According to r2SCAN, tetragonal Al$_2$PN in No. 123 has an average volume per atom of 12.4 Å³ per atom.

At the LDA level, ScZrF6 in Fm-3m shows an average volume per atom of 16.6 Å³ per atom.

According to GAM, monoclinic Ni$_6$Rh$_3$Sc$_2$Y in No. 12 has an average volume per atom of 14.6 Å³ per atom.

At the r2SCAN level, orthorhombic Ir$_2$W in No. 63 shows an average volume per atom of 14.6 Å³ per atom.

According to PET-OMAD-S+D3(BJ) (machine-learned potential), trigonal CaRbSbCl$_6$ in No. 149 (remark: doubtful: it relaxed to a cell whose proportions differ from the given one's by over 8%) has an average volume per atom of 30.8 Å³ per atom.

According to r²SCAN+rVV10, monoclinic Co$_5$Ge in No. 10 has an average volume per atom of 11.2 Å³ per atom.

At the MACE-MPA-0 (machine-learned potential) level, HfMo5Ge2 in P-4m2 shows an average volume per atom of 15.9 Å³ per atom.

According to sX-LDA, rhombohedral HfSn$_2$SiO$_6$ in No. 146 (-1% biaxial strain in the (0001) plane) has an average volume per atom of 14.5 Å³ per atom.

According to rVV10, TiSn2Se6 in C2/m has an average volume per atom of 25.7 Å³ per atom.

According to r²SCAN-L, tetragonal NiTiSrAs$_2$ in No. 119 has an average volume per atom of 20.4 Å³ per atom.

At the optPBE-vdW level, AgCuAl in Fmmm shows an average volume per atom of 16.1 Å³ per atom.

At the HSE06 level, orthorhombic CuPtCo in No. 44 shows an average volume per atom of 13.5 Å³ per atom.

At the PBEsol level, rhombohedral thallium bismuth sulfide in No. 166 (at 0.5 GPa) shows an average volume per atom of 25.9 Å³ per atom. In the lab, TlBiS2 (R-3m) at ambient pressure shows a volume of 26.59 Å³/atom (295 K, diffraction).

At the r2SCAN level, B19 nitinol in No. 51 shows an average volume per atom of 13.4 Å³ per atom. In experiments on TiNi (P21/m), the volume is 13.69 Å³/atom (diffraction).

At the LDA level, NbO-type tungsten mononitride (+2% biaxial strain in the (001) plane) shows an average volume per atom of 11.7 Å³ per atom. Experiment gives unstrained WN (P-6m2) a volume of 10.23 Å³/atom (diffraction).

At the r²SCAN+SOC level, monoclinic ZnAg$_3$La in No. 8 shows an average volume per atom of 21.3 Å³ per atom.

At the LDA level, trigonal germanium telluride in No. 156 shows an average volume per atom of 27.6 Å³ per atom. As measured, GeTe (Fm-3m) has a volume of 26.81 Å³/atom (diffraction).

At the PBEsol level, cubic AlZnAgSc in No. 216 (+3% biaxial strain in the (001) plane) shows an average volume per atom of 16.9 Å³ per atom.

At the PBEsol level, tetragonal ZnCoRhNb in No. 119 (at 20 GPa) shows an average volume per atom of 12.4 Å³ per atom.

According to LDA, VCr3B2 in Fmm2 (+0.8% uniaxial strain along [001]) has an average volume per atom of 9.2 Å³ per atom.

At the HSE06 level, MgInGa4S8 in F-43m (-2% uniaxial strain along [111]) shows an average volume per atom of 19.9 Å³ per atom.

According to PBEsol, Sr2FeO2F2 in I4/mmm (-1.2% uniaxial strain along [110]) has an average volume per atom of 14.0 Å³ per atom.

At the rSCAN level, Mg3Ti4Al in P4/mmm shows an average volume per atom of 17.9 Å³ per atom.

According to r2SCAN, orthorhombic indium oxide in No. 60 (-1.5% biaxial strain in the (010) plane) has an average volume per atom of 12.1 Å³ per atom. When unstrained In2O3 (R-3c) is measured, the volume is 12.61 Å³/atom (diffraction).

At the AM05 level, Au2AgCu in P4/mmm shows an average volume per atom of 15.4 Å³ per atom.

At the r2SCAN level, Ba2Sr2P2O in I4/mmm shows an average volume per atom of 28.6 Å³ per atom.

According to PET-MAD-S 1.6 (machine-learned potential), CsCdP in P4/nmm has an average volume per atom of 29.7 Å³ per atom.

According to PBEsol, monoclinic BiSn$_2$Au in No. 12 has an average volume per atom of 26.2 Å³ per atom.

According to PBEsol, trigonal Mn$_2$CaAs$_2$ in No. 164 (remark: not the ground state) has an average volume per atom of 18.1 Å³ per atom.

At the optB88-vdW level, YHfGe in P4/nmm shows an average volume per atom of 23.0 Å³ per atom.

According to LDA, tetragonal Al$_5$Cu$_4$Rh in No. 83 has an average volume per atom of 12.6 Å³ per atom.

At the r²SCAN-L level, orthorhombic Cd$_2$MgBeTe$_2$Se$_2$ in No. 35 shows an average volume per atom of 28.0 Å³ per atom.